Simulation summary

| Crystal | Symmetry | System | Functional | Remark | Result | experiment |
|---|---|---|---|---|---|---|
| Al3InP4 | P-43m | - | MACE-MPA-0 (machine-learned potential) | - | energy of mixing ΔE_mix (reference states: InP and AlP, both in space group F-43m) 9.815 meV atom⁻¹ | - |
| diamond cubic Si | - | (110) facet, film thickness: 13.6 Å, termination: H | r2SCAN meta-GGA | - | ionization potential (IP) 4.8 eV | - |
| alpha-CuInSe2 | - | - | DFT (PBEsol) | - | lattice constant a 5.762 Å; length of lattice vector c 11.60 Å; density ρ 5.801 g/cm³; mean distance to the closest neighbouring atom 2.449 Å; shortest interatomic contact 2.393 Å | a = 5.784, c = 11.614 Å (chalcopyrite, 300 K, slightly In-rich, X-ray powder diffraction), density 5.74 g/cm³ (chalcopyrite) |
| Sn3SiSSe7 | P1 | - | r2SCAN meta-GGA | - | effective mass of electrons 0.33 m0 | - |
| D022 TiAl3 | I4/mmm | (100) surface, 7.6 Å film | DFT (PBE) | - | DOS within ~0.2 eV of EF 0.719 states/eV per atom | - |
| tetragonal ZrCuSiP | P4/nmm | neutral vacancy on the Si sublattice, relative to the pure elements, supercell of 32 atoms | DFT (PBE) | doubtful: it includes the strain energy of another functional's geometry | E_f 1.8 eV | - |
| orthorhombic Al3N2As | Imm2 | (100) facet, 9.9 Å thick layer | DFT (PBE) | - | calculated smallest direct gap 1.408 eV | - |
| monoclinic ordered Ga0.2Al0.8P | Cm | substitutional Cd on the Al site (site 1 of 4), 1/12 substitution | vdW-DF-cx | - | calculated maximum bandgap in the neighbourhood of the Fermi energy 1.276 eV; calculated E_gap (HOMO-LUMO) 0.000 eV | - |
| HfTa3C4 | R-3m | neutral Hf-on-Ta antisite, under +3% of biaxial strain in the (111) plane, 32-atom cell, from the pure elements | r2SCAN meta-GGA | doubtful: it includes the strain energy of another functional's geometry | E_f -1.2 eV | - |
| ZrS3 | - | sheet | HSE03 | - | calculated bandgap 1.8 eV | - |
| ScAg2 | - | (001) film, about 14 Å thick | DFT-LDA | - | DOS within ~0.2 eV of EF 0.725 states/eV per atom | - |
| SiTe2 | I-42d | (110) surface, 6.7 Å film | PET-MAD-S 1.6 (machine-learned potential) | - | surface energy per unit area 0.4 J/m^2 | - |
| Li4In3GaSe8 | R3m | - | MACE-MPA-0+D3(BJ) (machine-learned potential) | - | Debye characteristic temperature from elastic data 200.0 K | - |
| trigonal ordered Al0.75In0.25N | P3m1 | - | DFT (PBE) | - | cell volume per atom 12 Å³/atom | - |
| orthorhombic Sb2Se3 | Pnma | freestanding sheet, layer number N = 1 | PBE+D2 | - | calculated bandgap 0.8 eV | bulk Sb2Se3 (Pnma): band gap 1.2 eV (300 K) |
| rhombohedral GeBi2Te4 | R3m | - | DFT-LDA | without LO-TO splitting | highest optical phonon frequency at Γ 172 cm⁻¹ | GeBi2Te4 (R-3m): highest zone-centre phonon 152 cm⁻¹ (single crystal, 300 K, Raman scattering) |
| rhombohedral MoCoNiSi3 | R3m | substitutional Fe on the Co site, 14.3% Fe doping | DFT (PBEsol) | doubtful: the average over energy may be far from the value at the Fermi level itself, and can even change the other way | DOS within ~0.4 eV of EF 0.513 states/eV per atom | - |
| monoclinic ordered MoSe1.75Te0.25 | Pm | neutral vacancy on the Se sublattice (site 5 of 7), relative to the pure elements, supercell of 24 atoms | PET-OMAD-S (machine-learned potential) | doubtful: it includes the strain energy of another functional's geometry | E_f 3.0 eV | - |
| Zr2WTiSe8 | P2/m | sheet, 1 layer | rev-vdW-DF2 | - | DOS within ~0.2 eV of EF 0.553 states/eV per atom | - |
| fcc Co | - | (111) facet, 12.0 Å thick layer | DFT (PBEsol) | - | workfunction 5.1 eV | Co (fcc, Fm-3m): work function 5 eV |
| orthorhombic NiGe | Pnma | (010) facet, 5.1 Å thick layer | DFT (PBEsol) | - | workfunction 4.6 eV | - |
| orthorhombic W3Ge2Si4 | Fmm2 | (010) facet, 13.9 Å thick layer | DFT (PBEsol) | - | workfunction 4.5 eV | - |
| RbAuSe | Cmcm | neutral Rb vacancy, under +1.5% of biaxial strain in the (001) plane, 24-atom cell | DFT (PBEsol) | - | average outward breathing displacement of the defect's nearest neighbours -0.029 Å; largest atomic shift in the host crystal 0.365 Å | - |
| rhombohedral KSn4P3O12 | R3c | - | r2SCAN meta-GGA | - | enthalpy of formation -2.1 eV atom⁻¹ | - |